Calculations on CaCl2F8 in C2/c, No. 15 with HSE06 yield a computed band gap Eg of 5.75 eV.
With r2SCAN+U+rVV10, we obtain for Cr2CuO6 in P42/mnm, No. 136 a computed band gap Eg of 0.00 eV.
Calculations on B4Mn2W in Immm, No. 71 with r²SCAN yield a computed band gap Eg of 0.00 eV.
Calculations on ErNi2O5Sc in P-1, No. 2 with HSE06 (remark: 4f levels left out) yield a computed band gap Eg of 4.81 eV.
With r²SCAN, we obtain for PdHf2O6 in C2/c a computed band gap Eg of 1.68 eV.
With HSE06, we obtain for Cs3Mn3InAsF9 in I-42m a computed band gap Eg of 1.84 eV.
With r²SCAN, we obtain for CaFeTe2 in R-3m, No. 166 a computed band gap Eg of 0.76 eV.
Calculations on CuFeRh2O5 in P-6m2 with r2SCAN+U yield a computed band gap Eg of 0.77 eV.
Calculations on MnSi2 in Fddd, No. 70 with r2SCAN+rVV10 yield a computed band gap Eg of 0.00 eV.
With r2SCAN+rVV10, we obtain for MgNiFeSnSe4 in Cmcm a computed band gap Eg of 0.00 eV.
Calculations on InO4Re in I41md, No. 109 with HSE06 yield a computed band gap Eg of 0.22 eV.
Calculations on fluorite-type Cl2Sr in Fm-3m, No. 225 with HSE06 yield a computed band gap Eg of 6.59 eV. Measurements on Cl2Sr (Fm-3m) find a band gap of 7.5 eV (Cl K and L2).